Na2MgSiO4 (Pna21): theory against experiment

Volume: calculated: r²SCAN 12.64 Å³/atom | lab: 12.63 Å³/atom (293 K, diffraction)